Calculated properties

Task: estimate the PET-OMat-S+D3(BJ) (machine-learned potential) result for triclinic ordered Hf$_{0.5}$Zr$_{0.5}$TiSnS$_6$ [P1].
Answer: heat of formation -1.17 eV per atom

Q: What does DFT (LDA) give for hexagonal Mg$_2$NiTe$_3$ (magnesium nickel telluride) [P6$_3$22] (remark: not the ground state; doubtful: it includes the strain energy of another functional's geometry)?
A: The heat of formation is -0.44 eV per atom.

Task: estimate the MACE-MPA-0 (machine-learned potential) result for orthorhombic ordered Sn$_{0.5}$Si$_{1.5}$GeC [Fmm2] (remark: doubtful: it relaxed to a cell whose proportions differ from the given one's by over 8%).
Answer: heat of formation 0.24 eV per atom

Task: estimate the DFT-r2SCAN result for Nb4Co3IrPb4 [P-43m].
Answer: heat of formation -0.04 eV per atom

Q: What does SevenNet-l3i5 (machine-learned potential) give for rhombohedral intermetallic FePd$_3$ [R$\bar{3}$m]?
A: The heat of formation is -0.08 eV per atom.
When FePd3 (Pm-3m) is measured, the formation enthalpy is -63.99 kJ/mol (high-temperature direct synthesis calorimetry).

Q: What does DFT (LDA) give for hexagonal intermetallic ZrNiCuAl [P$\bar{6}$m2] (remark: doubtful: it includes the strain energy of another functional's geometry)?
A: The heat of formation is -0.51 eV per atom.

Task: estimate the MACE-MPA-0 (machine-learned potential) result for NiSeS [R-3m] (remark: doubtful: it includes the strain energy of another functional's geometry).
Answer: heat of formation -0.22 eV per atom

Task: estimate the DFT-PBEsol result for monoclinic intermetallic La$_6$Ru$_2$Zn [C2/m].
Answer: heat of formation -0.20 eV per atom

Task: estimate the r²SCAN+SOC result for monoclinic intermetallic CuIn$_3$ [P2$_1$/m] (remark: doubtful: it includes the strain energy of another functional's geometry).
Answer: heat of formation 0.02 eV per atom

Task: estimate the r²SCAN+D4+SOC result for trigonal intermetallic Au$_7$Ag$_2$ [P$\bar{3}$1m] (remark: doubtful: it includes the strain energy of another functional's geometry).
Answer: heat of formation -0.04 eV per atom

Q: What does PET-OMat-S (machine-learned potential) give for rhombohedral intermetallic Pt$_3$Ni$_4$ [R$\bar{3}$m]?
A: The heat of formation is 0.05 eV per atom.

Q: What does vdW-DF2 give for Ca3AuIn3Ge2 [P-62m] (remark: doubtful: it includes the strain energy of another functional's geometry)?
A: The heat of formation is -0.48 eV per atom.

Q: What does DFT-r2SCAN give for RuO2 [P42/mnm] (remark: doubtful: it includes the strain energy of another functional's geometry)?
A: The heat of formation is -1.20 eV per atom.
As measured, RuO2 (P42/mnm) has a formation enthalpy of -305.1 kJ/mol, or -1.054 eV/atom (298 K, Kubaschewski thermochemical tables).

Q: What does MACE-MPA-0+D3(BJ) (machine-learned potential) give for monoclinic Y$_4$Sc$_2$O$_9$ (yttrium scandium oxide) [P2$_1$/c]?
A: The heat of formation is -3.66 eV per atom.

Task: estimate the SevenNet-0 (machine-learned potential) result for tetragonal intermetallic Au$_5$Ag$_4$Zn [P4/mmm].
Answer: heat of formation -0.10 eV per atom

Task: estimate the DFT-r2SCAN result for monoclinic Pb$_3$Sn$_3$Te$_5$Se [C2/m] (remark: doubtful: it includes the strain energy of another functional's geometry).
Answer: heat of formation -0.40 eV per atom

Task: estimate the DFT-PBEsol result for tetragonal ordered CsK$_{0.5}$Rb$_{0.5}$HgTe [P4$_2$22].
Answer: heat of formation -0.73 eV per atom

Task: estimate the PET-OMat-S (machine-learned potential) result for WRhPt3Ni [Cmcm].
Answer: heat of formation -0.16 eV per atom

Q: What does r²SCAN+D3(BJ) give for monoclinic VSn$_2$S$_2$Se$_4$ [Cm] (remark: doubtful: it includes the strain energy of another functional's geometry)?
A: The heat of formation is -0.54 eV per atom.

Q: What does PET-OMAD-S (machine-learned potential) give for PtAu4Ag4 [I4/mmm]?
A: The heat of formation is -0.03 eV per atom.

Task: estimate the r²SCAN+SOC result for monoclinic intermetallic Ti$_3$AgAl$_4$ [P2/m].
Answer: heat of formation -0.33 eV per atom

Task: estimate the DFT-PBEsol result for Co8PdPtNi4 [Pm].
Answer: heat of formation 0.06 eV per atom

Q: What does DFT-PBEsol give for orthorhombic intermetallic Ni$_{10}$Au$_2$In$_3$Co [Pmmm]?
A: The heat of formation is 0.00 eV per atom.

Q: What does DFT-HSE06 give for monoclinic Sc$_8$Ag$_3$AuHg$_2$Al$_2$ [Cm]?
A: The heat of formation is -0.49 eV per atom.

Q: What does DFT-PBEsol give for monoclinic LuSc$_3$Ge$_4$ (lutetium scandium germanide) [Cm]?
A: The heat of formation is -0.89 eV per atom.

Q: What does DFT-r2SCAN give for orthorhombic ordered In$_{0.2}$Ga$_{0.6}$Al$_{0.2}$P$_{0.6}$As$_{0.4}$ [C222]?
A: The heat of formation is -0.49 eV per atom.

Task: estimate the MS-B86bl result for orthorhombic IrRuCo$_2$Ni$_4$Al$_8$ [Fmm2] (remark: doubtful: it includes the strain energy of another functional's geometry).
Answer: heat of formation -0.72 eV per atom

Q: What does DFT-r2SCAN give for tetragonal intermetallic V$_3$FePt$_{12}$ [P4/mmm]?
A: The heat of formation is -0.47 eV per atom.

Task: estimate the DFT-PBEsol result for hexagonal Cr$_3$N (chromium nitride) [P6$_3$22].
Answer: heat of formation -0.37 eV per atom

Q: What does DFT-r2SCAN give for triclinic AgP$_2$F$_{12}$ [P$\bar{1}$] (remark: doubtful: it includes the strain energy of another functional's geometry)?
A: The heat of formation is -2.46 eV per atom.

Q: What does r²SCAN+D3(BJ) give for a 2D sheet of monoclinic NbMo$_4$SSe$_9$ [Cm] (1 layer)?
A: The heat of formation is -0.73 eV per atom.

Q: What does DFT-PBEsol give for monoclinic intermetallic Au$_4$In$_4$Sn$_3$Bi [Pm]?
A: The heat of formation is -0.15 eV per atom.